monoclinic KO3Cl (P21/m), (010) surface, 5.6 Å film / PBE0@PBE / calculated band gap: 7.7 eV; vs measured: bulk KO3Cl (P21/m): band gap 8.0 eV (reflection and photoemission yield spectra)
Mg2SnSiN4 (Pm) / HSE06+D3(BJ)-ATM / calculated band gap: 1.4 eV
Ga4N3Cl3 (Cm), sheet, 2 layers / LDA / calculated band gap: 1.4 eV
SnC3Si8 (Cm) / PBE / calculated band gap: 0.0 eV
beta-Si3N4, (0001) face, 5.8 Å slab / HSE06@PBE / calculated band gap: 3.7 eV; vs measured: bulk Si3N4 (amorphous): band gap 5.0 eV (298 K)
HfZrSi2O8 (I-4m2) / B3LYP / calculated band gap: 7.0 eV
monoclinic InGaO3 (C2/m), (001) surface, 17.9 Å film / LDA / calculated band gap: 0.4 eV; vs measured: bulk InGaO3 (β-Ga2O3 type, C2/m): band gap 3.3 eV (approximate)
Al6P5N (P31m) / HSE06 / calculated band gap: 2.3 eV
beta-Ga2O3, (100) face, 18.2 Å slab / PW91 / calculated band gap: 1.9 eV; vs measured: bulk Ga2O3 (β, C2/m): optical gap 4.7 eV (single crystal, (100) face, UV transmission)
InGaAs2 (P3m1), (11-20) surface, 8.3 Å film / HSE06 / calculated band gap: 1.9 eV; vs measured: Ga0.5In0.5As (alloy): band gap 0.8 eV (polycrystal, 100 K, direct, n = 5e16 to 2.5e18 cm-3, photoconductivity)
Mo3WSi8 (Immm), (010) surface, 3.9 Å film / rSCAN / calculated band gap: 0.0 eV
Zr4PtZn (C2/m) / PBEsol / calculated band gap: 0.0 eV
CdHgZnTe3 (Imm2) / HSE06@PBE / calculated band gap: 0.8 eV
Si3C2Ge (I-4m2), (100) surface, 8.1 Å film / PBE / calculated band gap: 0.0 eV
CsLaNF (R3m), (11-20) face, 7.7 Å slab / PBE / calculated band gap: 0.7 eV
cadmium phosphide CdP2 (I4122) / HSE06@PBE / calculated band gap: 1.5 eV; vs measured: CdP2 (P43212): band gap 2.02 eV (single crystal, 293 K)